{"formula": "IrCu8", "sg": "I4/mmm", "case": "(100) surface, 7.6 Å film", "xc": "optB86b-vdW", "WF [eV]": 4.68}
{"formula": "Tl3TeO3F3", "sg": "R3, no. 146", "case": "Cd on the Tl site (Cd_Tl) (next to 3 F and 3 O), 1 in 9", "xc": "WC", "cell spin magnetic moment [μ_B]": 0.998, "highest spin moment of any atom [μ_B]": 0.170}
{"formula": "CsNaZnS2", "case": "thin (001)-oriented layer, about 8 Å thick (on the ordered crystal's own axes)", "xc": "DFT-PBEsol", "EA [eV]": 2.29}
{"formula": "CdGe2O5", "sg": "P-1, no. 2", "case": "(010)-oriented surface, 9.9 Å film", "xc": "r2SCAN+D3(BJ)-ATM", "ionization potential [eV]": 6.94}
{"formula": "Ti2Ga3", "sg": "P4/m, no. 83", "case": "(100)-oriented surface, 9.3 Å film", "xc": "r2SCAN+SOC", "remark": "doubtful: it includes the strain energy of another functional's geometry", "surface energy γ [J m⁻²]": 1.66}
{"formula": "Zr5Pb3", "sg": "P6_3/mcm, no. 193", "case": "neutral Pb monovacancy (V_Pb), 32-atom cell", "xc": "r2SCAN+SOC", "mean density of states in a window of roughly ±0.4 eV centred on EF [states/eV per atom]": 0.738}
{"formula": "TiMoC", "case": "(11-20) film, about 8 Å thick, with Hf for the outermost Ti", "xc": "MS-PBEl", "mean density of states in a window of roughly ±0.2 eV centred on EF [states/eV per atom]": 0.714}
{"formula": "Mg2RuH4", "sg": "Cmcm", "case": "Sr substituting for Mg, 1 in 16", "xc": "r2SCAN+D3(BJ)", "theoretical largest energy gap near the Fermi level [eV]": 1.094, "theoretical HOMO-LUMO gap [eV]": 1.094}
{"formula": "Ta3V3Si2Ge", "sg": "P-6, no. 174", "xc": "SevenNet-l3i5 (machine-learned potential)", "polycrystalline transverse sound velocity [km/s]": 2.656, "θD from the mean sound velocity [K]": 360.4}
{"formula": "2H-tungsten(IV) selenide", "xc": "vdW-DF3-opt2", "theoretical largest energy gap near the Fermi level [eV]": 0.958, "theoretical HOMO-LUMO gap [eV]": 0.958, "experiment": "band gap 1.3 eV (2H, time-resolved ARPES)"}
{"formula": "ScAg8", "sg": "I4/mmm, no. 139", "case": "(110)-oriented surface, 6.1 Å film", "xc": "BLYP", "WF [eV]": 3.78}
{"formula": "CuAu-ordered copper indium disulfide", "case": "Na on the In site (Na_In), 1 in 8", "xc": "DFT-HSE06", "theoretical largest energy gap near the Fermi level [eV]": 1.299, "theoretical HOMO-LUMO gap [eV]": 0.000, "experiment": "undoped CuInS2 (chalcopyrite): band gap 1.5 eV (direct, rounded value)"}
{"formula": "BeCdO2", "sg": "I-42d, no. 122", "case": "(110)-oriented surface, 4.9 Å film", "xc": "DFT-PBEsol", "theoretical minimum direct energy gap [eV]": 1.970}
{"formula": "fergusonite gadolinium orthotantalate", "sg": "C2/c, no. 15", "case": "(110)-oriented surface, 9.6 Å film", "xc": "HSEsol", "net magnetic moment μ [μB per atom]": 1.17}
{"formula": "TlAlPo2", "sg": "I4/mcm", "xc": "DFT-HSE06", "a-axis length [Å]": 8.785, "length of lattice vector c [Å]": 6.998, "ρ [g/cc]": 7.986, "average distance from each atom to its closest neighbor [Å]": 2.932, "closest atom–atom distance [Å]": 2.743}
{"formula": "FeNi4", "sg": "C2/m, no. 12", "xc": "MEAM (force field)", "atomic volume [Å³/atom]": 11.2}
{"formula": "Ca4RhAg3", "sg": "R-3m, no. 166", "case": "neutral native Ca interstitial (Ca_i), 32-atom cell, from the pure elements", "xc": "r2SCAN+D3(BJ)-ATM", "remark": "doubtful", "formation enthalpy [eV]": 2.49}
{"formula": "Ba9Ge4O", "sg": "C2/m", "case": "neutral Ge interstitial, 28-atom cell", "xc": "HSE03", "remark": "doubtful", "theoretical largest energy gap near the Fermi level [eV]": 0.239}
{"formula": "La2Pt6Zn", "sg": "P-3m1", "xc": "BEEF-vdW", "remark": "doubtful: it includes the strain energy of another functional's geometry", "formation energy [eV/atom]": -0.89}
{"formula": "V5Sb4", "sg": "I4/m, no. 87", "case": "Mo on the vanadium site (Mo_V) (12-fold site), 1 in 15", "xc": "DFT-r2SCAN", "a-axis length [Å]": 9.848, "length of lattice vector c [Å]": 3.466, "mean distance between the dopant and its 12 nearest neighbours [Å]": 2.798, "change in cell volume per atom [%]": 0.459}
{"formula": "Cd3Ga2HfO8", "sg": "P1, no. 1", "case": "Ag on the Cd site (Ag_Cd) (site 3 of 3), 1 in 6", "xc": "r2SCAN+D3(BJ)", "theoretical largest energy gap near the Fermi level [eV]": 1.118, "theoretical HOMO-LUMO gap [eV]": 0.363}
{"formula": "Fe6Mn2Co", "sg": "R-3, no. 148", "xc": "DFT-PBEsol", "longitudinal sound velocity vl (polycrystalline) [km/s]": 6.653, "polycrystalline transverse sound velocity [km/s]": 3.590, "θD from the mean sound velocity [K]": 539.8}
{"formula": "BaCdS2", "sg": "Pnma, no. 62", "case": "(001)-oriented surface, 13.8 Å film", "xc": "DFT-PBEsol", "ionization potential [eV]": 5.82}
{"formula": "In2Al5P4As3", "sg": "R3m, no. 160", "case": "neutral As monovacancy (V_As) (site 1 of 3), 42-atom cell", "xc": "DFT-PBEsol", "remark": "doubtful: the moment doesn't fit the electron count, so bands are partly filled on this k-mesh", "cell spin magnetic moment [μ_B]": 0.575, "highest spin moment of any atom [μ_B]": 0.048}